Calculated properties

CsCOF<sub>3</sub> (caesium trifluoromethoxide) (P2<sub>1</sub>/c) by r²SCAN => volume per atom 18.2 A^3/atom
Pt<sub>2</sub>Mg<sub>3</sub>Y<sub>4</sub> (P2/m) by r²SCAN => volume per atom 25.3 A^3/atom
Ga<sub>3</sub>Pd<sub>12</sub>Sb (P4/mmm) by r²SCAN => volume per atom 15.0 A^3/atom
Li<sub>2</sub>RaMgP<sub>2</sub>O<sub>8</sub> (P-3) by r²SCAN => volume per atom 12.1 A^3/atom
SnNbZr (I4/mmm) by r²SCAN => volume per atom 21.2 A^3/atom
C<sub>13</sub>H<sub>9</sub>CoN<sub>5</sub>O<sub>5</sub> (C2/c) by r²SCAN+rVV10 => volume per atom 9.4 A^3/atom
Ga<sub>2</sub>InYS<sub>6</sub> (C2/c) by r²SCAN => volume per atom 22.8 A^3/atom
LaCuOS (lanthanum copper oxysulfide) (P4/nmm) by r²SCAN => volume per atom 16.9 A^3/atom; vs experiment: volume 17.00 Å³/atom (diffraction)
SnPt<sub>4</sub>Si (R-3m) by r²SCAN => volume per atom 17.1 A^3/atom
praseodymium aluminum nitride (Pr3AlN) (Pm-3m, cubic) by r²SCAN+rVV10 => volume per atom 25.4 A^3/atom
Co<sub>3</sub>FeZr<sub>4</sub> (I4/mmm) by r²SCAN => volume per atom 16.4 A^3/atom
PaFr<sub>2</sub>At<sub>6</sub> (Fm-3m) by r²SCAN+rVV10 => volume per atom 50.4 A^3/atom